Simulation summary

Compound	Space group	System	Method	Remark	Result	observed
GaAl₂P₃	P3m1, no. 156	pressure: 2 GPa	DFT-LDA	-	calculated Eg 1.33 eV	-
PtSn₂S₅Se	P3m1, no. 156	-	HSE06+D3(BJ)	-	average electron effective mass 0.46 m_0	-
GaAsS₃Se	P1, no. 1	-	r²SCAN	-	mean high-frequency relative permittivity 5.763; static refractive index n(0) averaged over directions 2.401	-
Er2ScInO	P4/mmm	-	r²SCAN	-	total magnetic moment per atom 1.02 μB/atom	-
In₅SnBi₂SbTe	P1, no. 1	-	r²SCANh	doubtful: it includes the strain energy of another functional's geometry	E_mix (ref. In₅SnSb₃Te and In₅SnBi₃Te, both P1) 1.626 meV/atom	-
Sn₂Se₃Te	P6̄m2, no. 187	-	r²SCAN+rVV10	doubtful	electronic DOS in a window of about ±0.4 eV centered on the Fermi energy 0.415 states/eV per atom	-
WGeSi	P4/mmm, no. 123	-	HISS+SOC	-	calculated Eg 0.00 eV	-
Sc2CdGa3	P3m1	-	GGA-PBEsol	-	resistivity ρ at 300 K 40.8 uOhm cm	-
MgZnO₂	I4₁/amd, no. 141	-	G0W0+BSE	-	refractive index at 589 nm including excitonic effects 1.942	-
MgIn2Se4	P-42m	-	HSE	-	calculated min. direct gap 2.034 eV	-
HfTi₂ZrO₈	Imm2, no. 44	-	r²SCAN	-	average volume per atom 11.5 Å³/atom	-
Au₂BrI	P4₂cm, no. 101	-	rVV10	-	average volume per atom 30.5 Å³/atom	-
Ba₃GeSn₂O₉	P3̄m1, no. 164	at the lattice parameters of Ba₃PbSn₂O₉	HSE	doubtful	calculated min. direct gap 1.111 eV	-
CsBiIn₂Br₆	R3, no. 146	-	r²SCAN+SOC	-	harmonic mean of the directional hole effective masses 0.840 m_0	-
Si₃C	P3m1, no. 156	pressure: 12 GPa	r²SCAN	doubtful: the cell's symmetry or starting geometry may have kept it from a lower structure	electronic DOS in a window of about ±0.4 eV centered on the Fermi energy 0.301 states/eV per atom	-
Sn₅S₄Te	C2/m, no. 12	-	HSE	-	ΔEf -0.32 eV/atom	-
Sc3InN4	Pm-3m	at 1.5 GPa	GGA-PBEsol	-	average volume per atom 11.4 Å³/atom	-
Ti₃Cu₄	I4/mmm, no. 139	biaxial ε∥ = -2%, (001) plane	GGA-PBEsol	without LO-TO splitting	maximum zone-center phonon frequency (no LO-TO splitting) 326 cm⁻¹	-
AgAlCl4	I-4	-	RPA@r²SCAN	-	ΔEf -1.42 eV/atom	-
LiRh₂NiC	P4/mmm, no. 123	-	MS1	-	ΔEf 0.02 eV/atom	-
SrLaCu4Si4	Cmmm	-	TPSS	-	calculated Eg 0.00 eV	-
Nb₄AuZnC₂	P6̄m2, no. 187	at the lattice parameters of Nb₄AuAlC₂	TPSS	-	electronic DOS in a window of about ±0.2 eV centered on the Fermi energy 0.524 states/eV per atom	-
CsK₂TlCl₄	P2/m, no. 10	-	HISS	doubtful	harmonic mean of the directional hole effective masses 1.884 m_0	-
Sr2CuO3	Immm	-	GGA-PBEsol	-	average volume per atom 14.2 Å³/atom	volume 14.54 Å³/atom (diffraction)
AgYTe2	R3m	-	vdW-DF2	-	min. optical phonon freq. at Γ (imag. as negative) 21.22 cm⁻¹	-
Cu₂TlGaSe₄	I4̄2m, no. 121	-	GGA-PBEsol	-	C44 33.10 GPa; Poisson's ratio (Voigt–Reuss–Hill average) 0.337; speed of sound (longitudinal, polycrystalline) 3.821 km/s; vt (polycrystal) 1.895 km/s; Debye temperature from elastic wave velocities 221.9 K	-
V2CAsP	P2/m	-	BEEF-vdW	doubtful: the cell and its end members may not have kept one structure	E_mix (ref. V₂CAs₂ and V₂CP₂, both R3̄m) 47.99 meV/atom	-
Hf₂GaZn₃	R3̄m, no. 166	-	HSE	doubtful: it includes the strain energy of another functional's geometry	ΔEf -0.29 eV/atom	-
double perovskite strontium aluminum tantalate	Fm3̄m, no. 225	-	SevenNet-l3i5 (machine-learned potential)	-	ΔEf -3.07 eV/atom	-
Al₂CS	I4̄2d, no. 122	-	GGA-PBEsol	-	min. optical phonon freq. at Γ (imag. as negative) 183.6 cm⁻¹; mean high-frequency relative permittivity 6.695; static refractive index n(0) averaged over directions 2.587; optical anisotropy Δn (ne − no) -0.069	-
BeZn3Se2Te2	Pmm2	-	r²SCAN	-	min. optical phonon freq. at Γ (imag. as negative) 51.38 cm⁻¹	-
2H-niobium diselenide	P6₃/mmc, no. 194	biaxial ε∥ = +1.5%, (0001) plane	GFN1-xTB (tight binding)	-	electronic DOS in a window of about ±0.2 eV centered on the Fermi energy 1.566 states/eV per atom; mean biaxial stress (tension positive) 1.433 GPa	-